{"formula": "Y2O3", "sg": "Pbcn", "case": "at 5 GPa", "xc": "DFT-r2SCAN", "remark": "without LO-TO splitting", "top optical phonon [cm-1]": 596, "observed": "Y2O3 (Ia-3) at ambient pressure: highest zone-centre phonon = 592 cm⁻¹ (powder, Raman)"}
{"formula": "RuRhMoW", "sg": "Pmmm", "xc": "DFT-r2SCAN", "remark": "without LO-TO splitting", "top optical phonon [cm-1]": 225}
{"formula": "iron diantimonide", "sg": "I4/mcm", "xc": "DFT-PBEsol", "remark": "without LO-TO splitting", "top optical phonon [cm-1]": 162, "observed": "FeSb2 (Pnnm): highest zone-centre phonon = 277 cm⁻¹ (at 5 K, by infrared reflectance, on a single crystal)"}
{"formula": "Ni3Rh2", "sg": "I4/mmm", "xc": "DFT-r2SCAN", "remark": "without LO-TO splitting", "top optical phonon [cm-1]": 265}
{"formula": "BaCa3Ge8", "sg": "R32", "xc": "PET-MAD-S 1.6 (machine-learned potential)", "remark": "without LO-TO splitting", "top optical phonon [cm-1]": 242}
{"formula": "B11 CuTi", "case": "strained +1.5% in shear between [100] and [001]", "xc": "EAM (force field)", "remark": "without LO-TO splitting", "top optical phonon [cm-1]": 270}
{"formula": "LaAg2GeSi", "sg": "I4mm", "case": "+2.4% biaxial strain in the (001) plane, other dimensions held", "xc": "DFT-r2SCAN", "remark": "without LO-TO splitting", "top optical phonon [cm-1]": 328}
{"formula": "Sr2AsBr", "sg": "R-3m", "case": "+1.2% equibiaxial strain in (0001)", "xc": "DFT-r2SCAN", "remark": "without LO-TO splitting", "top optical phonon [cm-1]": 155}
{"formula": "AlTaPt2", "sg": "Pmm2", "xc": "DFT-PBEsol", "remark": "without LO-TO splitting", "top optical phonon [cm-1]": 265}
{"formula": "CaIn2O4", "sg": "Fd-3m", "xc": "DFT (LDA)", "remark": "without LO-TO splitting", "top optical phonon [cm-1]": 597}
{"formula": "PtSr2Se", "sg": "P4/mmm", "xc": "DFT-PBEsol", "remark": "without LO-TO splitting", "top optical phonon [cm-1]": 157}
{"formula": "Mo3HfC2N2", "sg": "P3m1", "xc": "DFT-PBEsol", "remark": "without LO-TO splitting", "top optical phonon [cm-1]": 695}